PBEsol gives GeInSbS₄ in I-4m2 a volumetric mass density of 4.773 g/cc, a mean nearest-neighbor separation of 2.578 angstrom, an a-axis length of 5.395 angstrom, a c of 10.46 angstrom and a mean In-site bond distance (CN = 6) of 2.653 angstrom.
GLLB-SC gives CaMg2Sb2 in P-3m1 (+2.4% uniaxial strain along [1-100]) (remark: doubtful: the result may have an error that comes from the set-up or the analysis) an electron effective mass m* of 0.32 m₀.
LDA predicts that SiGe in P3m1 has a B_0 of 86 GPa.
PET-OMat-S (machine-learned potential) gives TiAgPt2 in P4/mmm a wavenumber of the lowest-lying optical phonon at the Brillouin zone centre (negative if imaginary) of 84.42 cm-1.
PBE gives Ba₂Ti₂N₃F₃ in Cm (+0.8% biaxial strain parallel to (010)) an atomic volume of 15.3 A^3/atom.
PBE0@PBE gives chalcopyrite ZnSnP₂ in I-42d (+3% [001] uniaxial strain, lateral dimensions fixed) a calculated band gap E_g of 2.06 eV. Experimentally, unstrained ZnSnP2 (I-42d) has a band gap of 1.66 eV (298 K, direct).
PBEsol predicts that Mg₃Cd in Pm-3m has a volumetric mass density of 3.611 g/cc, a mean nearest-neighbor separation of 3.112 angstrom, an a-axis length of 4.401 angstrom and a mean Cd-site bond distance (CN = 12) of 3.112 angstrom.
PBE+D3 predicts that In₂AlP₂As in P3m1 (remark: without LO-TO splitting) has a highest phonon wavenumber at q = 0 (without LO–TO splitting) of 420 cm-1.
GFN1-xTB (tight binding) gives GeSi₇ in R3m (-3% biaxial strain parallel to (0001)) an atomic volume of 21.3 A^3/atom.
PBE predicts that YPbPSe in P4/mmm (in the unit cell of YPbPS) has a mean nearest-neighbor separation of 2.906 angstrom and a mean Se-site bond distance (CN = 6) of 2.911 angstrom.
PBE+D3(BJ) gives B-Nb₂O₅ an atomic volume of 12.1 A^3/atom. In the lab, Nb2O5 (C2/c) shows a volume of 11.91 Å³/atom (diffraction).
PBE0@PBE gives GaAlN2 in R3m a calculated direct band gap of 4.432 eV.
TPSS gives zircon-type LaVO₄ a calculated direct band gap of 3.272 eV.
optB88-vdW gives CdSnS₂ in P4/nmm (under an applied pressure of 2 GPa) a calculated band gap E_g of 0.00 eV.
SevenNet-0 (machine-learned potential) gives Fe₅Ni₃ in C222 (-1% biaxial strain parallel to (001)) an atomic volume of 11.2 A^3/atom.
LDA predicts that fcc Cu (+2.4% [111] uniaxial strain, lateral dimensions fixed) has a N(E) within ~0.2 eV of E_F of 0.290 states/eV per atom, an average band velocity magnitude at E_F of 11.14 10⁵ m/s, a ΔE vs. the undeformed cell of 4.919 meV per atom and a uniaxial stress (tension positive) of 6.489 GPa.
PBEsol gives HfNbO4 in Pc a ΔH_f of -3.09 eV atom⁻¹.
HSEsol predicts that RuNbO₄ in Cmmm (-0.8% uniaxial strain parallel to [100]) has a magnetic moment per atom of 0.18 μB/atom.
SevenNet-0 (machine-learned potential) predicts that Ag₂In₄Sn in I4mm (+2.4% biaxial strain parallel to (100)) has an atomic volume of 24.7 A^3/atom.
PET-MAD-S 1.6 (machine-learned potential) gives TaW₆ in I4/mmm an atomic volume of 16.2 A^3/atom.
MACE-MPA-0 (machine-learned potential) gives Li₄NbO₄ in I4/m (+1% uniaxial strain parallel to [100]) an atomic volume of 11.0 A^3/atom.
r2SCAN predicts that Nb₄SSe₇ in P3m1 (remark: doubtful) has a N(E) within ~0.4 eV of E_F of 0.678 states/eV per atom.
LDA gives TiTe₂ in P6₃/mmc (in the unit cell of MoTe₂) a N(E) within ~0.2 eV of E_F of 0.714 states/eV per atom.
r2SCAN predicts that a sheet of WVS₂Te₂ has a N(E) within ~0.2 eV of E_F of 0.334 states/eV per atom, an electron spin polarization in an energy window around E_F of -39.49 % and a highest spin magnetic moment among all atomic sites of 0.787 μ_B.